Simulation summary

- NiPtCu$_{6}$ (No. 107), SL with (m, n) = (1, 1): DFT-r2SCAN average DOS within approximately ±0.4 eV of the Fermi level 0.378 states/eV per atom
- AgAuCu$_{2}$Co$_{2}$Sn$_{2}$ (No. 47), SL with (m, n) = (1, 1): DFT (LDA) average DOS within approximately ±0.4 eV of the Fermi level 0.699 states/eV per atom
- C15 TaV$_{2}$ (No. 227): DFT-PBEsol average DOS within approximately ±0.4 eV of the Fermi level 1.312 states/eV per atom, G$_{H}$ 40.01 GPa, Young's modulus (Voigt–Reuss–Hill average) 112.9 GPa, elastic constant C$_{11}$ 276.5 GPa, elastic constant C$_{12}$ 179.4 GPa, elastic constant C$_{44}$ 35.15 GPa; vs observed: shear modulus 47.8 GPa (10 K, resonant ultrasound spectroscopy); TaV2 (alloy, Im-3m): Young's modulus 143.8 GPa (295 K, resonant ultrasound spectroscopy)
- Y$_{2}$PtAl (No. 38): HLE17 average DOS within approximately ±0.4 eV of the Fermi level 0.973 states/eV per atom
- Y3PSb2 (I4/mmm): MS1 average DOS within approximately ±0.4 eV of the Fermi level 0.128 states/eV per atom
- Ca$_{2}$Pt$_{2}$Cd (No. 71): DFT-r2SCAN average DOS within approximately ±0.4 eV of the Fermi level 0.383 states/eV per atom
- B1 VC: DFT-r2SCAN average DOS within approximately ±0.4 eV of the Fermi level 0.543 states/eV per atom
- NiAs-type SnCu (P63/mmc): DFT-HSE06 average DOS within approximately ±0.4 eV of the Fermi level 0.281 states/eV per atom